First-principles data

Task: estimate the DFT-r2SCAN result for As2PbSn (#156).
Answer: atomic volume 30.0 Å3/atom

Task: estimate the DFT-r2SCAN result for GdKS4Si (#4).
Answer: atomic volume 25.1 Å3/atom

Q: What does DFT-PBE give for La2S (#164)?
A: The E_form is -1.29 eV/atom.

Q: What does DFT-PBE give for Cs2PtBi2 (Cmcm)?
A: The atomic volume is 43.5 Å3/atom.

Q: What does DFT-r2SCAN give for Al3BC (#160)?
A: The calculated energy gap is 0.00 eV.

Q: What does r2SCAN+U give for CoCsF5Pd (#74)?
A: The E_form is -2.23 eV/atom.

Task: estimate the DFT-r2SCAN result for NaO9OsSr2Tc2 (#147).
Answer: E_form -2.09 eV/atom

Q: What does r2SCAN+rVV10 give for osmium pentafluoride (#20)?
A: The atomic volume is 13.0 Å3/atom.
Measurements on OsF5 (P21/c) find a volume of 14.18 Å³/atom (diffraction).

Task: estimate the DFT-PBE result for Ag3Li8O8 (#25).
Answer: E_form -1.15 eV/atom

Task: estimate the DFT-r2SCAN result for PPtY (#194).
Answer: E_form -1.51 eV/atom

Task: estimate the r2SCAN+rVV10 result for FeTaTe3 (#11).
Answer: atomic volume 26.8 Å3/atom
In the lab, FeTaTe3 (P21) shows a volume of 25.28 Å³/atom (diffraction).

Q: What does DFT-HSE06 give for AlCrO3 (#155)?
A: The calculated energy gap is 4.90 eV.

Q: What does DD-r2SCANH with spin-orbit coupling give for AlC4Rb (#180)?
A: The calculated energy gap is 7.29 eV.

Task: estimate the r2SCAN+rVV10 result for CdS2Zn (#115).
Answer: E_form -0.86 eV/atom

Task: estimate the DFT-r2SCAN result for AgCuO6Se2 (#14).
Answer: total magnetic moment per atom 0.20 Bohr magnetons per atom

Task: estimate the GW (G0W0@r2SCAN) result for cubic SZO (#221).
Answer: calculated energy gap 5.48 eV